Simulation summary

Sr16Ge15NbO48 (Fm-3m) by HSE06 => calculated energy gap 0.0 eV
In3Y9O2 (No. 164) by r2SCAN => density 5.81 g/cm³, energy above the convex hull of competing phases 36 meV atom⁻¹, E_coh 4.77 eV per atom, DOS at the Fermi level 0.53 per eV per atom
AlLaCaO4 (No. 63) by r2SCAN => bulk modulus B 168 GPa
W2Ir3B5 (P-6m2), (0001) surface, slab: large by r2SCAN => r²SCAN ΔE_ads(H) -0.988 eV
ZnBeTe2 (I-42d) by DD-r2SCANH with spin-orbit coupling => DD-r2SCANH minimum direct gap minus fundamental gap 0.08 eV
HgCs2O2 (No. 139) by r2SCAN => magnetization M 0.0 μB per atom
NiCo3Si8 (No. 221) by r2SCAN => modulus of rigidity (G) 85 GPa, Young modulus 223 GPa
Zn3Pd5Sr4 (No. 187) by r2SCAN => modulus of rigidity (G) 22 GPa, Young modulus 59 GPa
2H-MoSe2 by vdW-DF3-opt2 => formation enthalpy -0.7 eV per atom; vs measured: formation enthalpy = -234.2 kJ/mol (powder, 298.15 K, fluorine-combustion calorimetry)
TaAlO4(001) (No. 12) by r2SCAN+rVV10 => CBM depth below vacuum (semi-local functional) 2.91 eV, ionization energy (IE) calculated with a semilocal XC functional 7.58 eV
Ga9Ni2Y3(001) (No. 71), spin-restricted by r2SCAN => surface energy σ 1.3 J/m^2
NdRh3Sb2 (C2/m), (201) surface by r2SCAN => workfunction 3.2 eV
Eu (No. 67) by r2SCAN => magnetization M 0.0 μB per atom
Cu2ZrSeS2 (C2/m) by r2SCAN => minimum site-exchange energy of two unlike atoms 1.47 eV
AlMg2AgTe4 (No. 121) by r2SCAN => average volume per atom 32 Å³/atom
Bi2OSe2 (P4/nmm), Zn on Bi's site by r2SCAN+rVV10, against HSE06's band edges => defect donor level below the conduction band edge 0.98 eV, acceptor ionization energy 0.12 eV, min(ET − EV, EC − ET) for the deepest defect level 0.12 eV
Al9Fe2Ba(10-10) (No. 191) by r2SCAN => surface energy σ 1.3 J/m^2
AlIn7Si8O28(111) (No. 5) by r2SCAN => surface energy σ 1.0 J/m^2
AlTi3O (No. 221) by r2SCAN => average volume per atom 14 Å³/atom
V15TaSi8O56 (No. 146) by r2SCAN => density 3.15 g/cm³, energy above the convex hull of competing phases 74 meV atom⁻¹, E_coh 6.03 eV per atom
HgGaSbTe (R3m), (10-11) surface by r2SCAN+rVV10 => surface energy σ 0.5 J/m^2
VNbBa2O6 (No. 139) by r2SCAN => density 6.46 g/cm³, energy above the convex hull of competing phases 4 meV atom⁻¹, E_coh 6.34 eV per atom, DOS at the Fermi level 0.20 per eV per atom
Hf3SiO8 (No. 121) by G0W0 with spin-orbit coupling => calculated energy gap 6.9 eV
Sc4Pt3Zn (R-3m) by r2SCAN => bulk modulus B 130 GPa
AgZn3GaS5 (P1) by r2SCAN => density 4.36 g/cm³, energy above the convex hull of competing phases 13 meV atom⁻¹, E_coh 3.32 eV per atom
Ga2Ca2O5 (No. 46) by r2SCAN => average volume per atom 12 Å³/atom
AlGeO3 (No. 162) by r2SCAN => density 4.21 g/cm³, energy above the convex hull of competing phases 19 meV atom⁻¹, E_coh 5.66 eV per atom
ScSnO (P4/nmm), (102) surface by r2SCAN => workfunction 4.0 eV
Bi3AsTe6 (No. 160) by r2SCAN+rVV10 => minimum site-exchange energy of two unlike atoms -0.21 eV
Zn2SnSiN4 (Pc) by an optimally tuned hybrid (PBE-based) => tuned amount of Fock exchange in the short range 22.4 %, mean-square spread of the Wannier orbital chosen for optimal tuning 1.45 Å²
PbMg7Zn4O12 (P3m1) by r2SCANh => average volume per atom 10 Å³/atom
Zn2GeSiN4 (No. 4) by HSE06 => calculated minimum direct energy gap 4.20 eV, calculated band gap including spin-orbit coupling 4.20 eV